According to r²SCAN, LaSSbZn (P4/nmm) (ε_biax = -4.5% in the (100) plane, all other strains zero) has an average nearest-neighbor distance of 2.730 Å, a distance from sulfur to the closest atom in its first coordination shell of 2.766 Å and a distance from S to its farthest first-shell neighbor of 2.770 Å.
According to GGA-PBE, Na3PS2Se2 (Fmm2) (remark: without LO-TO splitting) has a highest Γ-point phonon frequency of 523 cm^-1.
At the GGA-PBE level, CCrNTa (R3m) shows a net magnetic moment μ of 0.50 μB/atom.
At the GGA-PBEsol level, Ge₃HfO₈ (Cmmm) shows a mass per unit volume of 7.126 g/cm3, an average nearest-neighbor distance of 1.915 Å, a lattice parameter along the a axis of 6.343 Å, a unit cell dimension b of 6.463 Å, a unit-cell parameter c of 5.962 Å and a mean Hf-site bond distance (CN = 6) of 2.042 Å.
According to PET-MAD-S 1.6 (machine-learned potential), GeMoSi (Pnma) (biaxially strained by +1.2% in the (001) plane) has a volume of 15.1 Å³/atom.
According to SevenNet-l3i5 (machine-learned potential), BaTiSe₃ (barium titanium selenide) (Amm2) has a lowest zone-center optical phonon frequency (negative if imaginary) of 30.86 cm^-1.
At the GGA-PBE level, Cs₂LiLaCl₆ (cesium lithium lanthanum chloride) (P4/mmm) (biaxially strained by -3% in the (001) plane) shows a strain energy per atom of 9.355 meV atom⁻¹ and a mean in-plane stress (negative in compression) of -1.371 GPa.
At the GGA-PBEsol level, YAH (yttrium monoaluminate) shows a volume of 11.7 Å³/atom. As measured, YAlO3 (P63/mmc) has a volume of 12.34 Å³/atom (diffraction).
According to EAM (force field), CoNi₆Pt (P4/mmm) has a bulk modulus of 195 GPa.
According to GGA-PBEsol, AgCu₂Ni (I4̄m2) (under uniaxial strain of -1.2% in the [110] direction) has a volume of 12.4 Å³/atom.
According to AM05, ordered AlP₀.₅Sb₀.₅ (R3m) has a theoretical band gap Eg of 0.41 eV.
According to GGA-PBE, Mg₃S₃SeZn (Pmm2) (ε_biax = -3% in the (001) plane, all other strains zero) (remark: doubtful) has a reciprocal of the direction-averaged inverse hole effective mass of 0.863 mₑ.
At the GW (G0W0@PBE) level, cubic sodium metatantalate shows a theoretical smallest valence-to-conduction band gap at the same k-point of 4.240 eV. In experiments on NaTaO3 (perovskite, Pnma), the band gap is 4.0 eV (approximate).
According to SevenNet-0 (machine-learned potential), O₆PbSr₂Ti (P4mm) (remark: doubtful: it relaxed to a cell whose proportions differ from the given one's by over 8%) has a lowest zone-center optical phonon frequency (negative if imaginary) of 51.28 cm^-1.
At the GGA-PBE level, AgF₅Li₄ (R3̄m) (biaxially strained by +3% in the (0001) plane) shows a theoretical band gap Eg of 2.15 eV.
At the GFN1-xTB (tight binding) level, AsIn₃P₂ (Imm2) shows a volume of 27.0 Å³/atom.
According to GGA-PBEsol, AlGaInO₆Sc (Cm) (under uniaxial strain of +0.8% in the [010] direction) has a volume of 11.9 Å³/atom.
At the PBE+U level, Sr5Mn2BiO10 (I4/mmm) shows a formation energy of -2.61 eV/atom.
According to GGA-PBEsol, AsHgSe₂ (R3̄m) has a near-Fermi-level density of states (DOS, window half-width ≈ 0.2 eV) of 0.483 states/eV per atom and a mean magnitude of the group velocity on the Fermi surface of 7.051 10⁵ m/s.
According to LDA, BaPbZrHfO6 (Pmmm) (remark: doubtful) has a CBM effective mass of 0.65 mₑ.
According to GGA-PBE, Sn2GeSi3N8 (Pm) (-2.4% uniaxial strain along [001]) has a distance from Sn to its farthest first-shell neighbor of 2.085 Å and a mean ε_trans of 0.684 %.
According to LDA, Mo₂Te₈TiW (Cm) has a near-Fermi-level density of states (DOS, window half-width ≈ 0.4 eV) of 0.450 states/eV per atom.
At the r²SCAN level, HfO₈Ti₂Zr (C222) (biaxially strained by +2% in the (100) plane) shows a lattice parameter along the a axis of 5.378 Å, a unit cell dimension b of 10.32 Å, a unit-cell parameter c of 5.617 Å, a mass per unit volume of 5.259 g/cm3, an average nearest-neighbor distance of 1.995 Å and a distance from zirconium to the closest atom in its first coordination shell of 2.041 Å.
According to GGA-PBEsol, F₄ScTl (P4/mmm) (under uniaxial strain of +3% in the [001] direction) (remark: without LO-TO splitting) has a highest Γ-point phonon frequency of 517 cm^-1.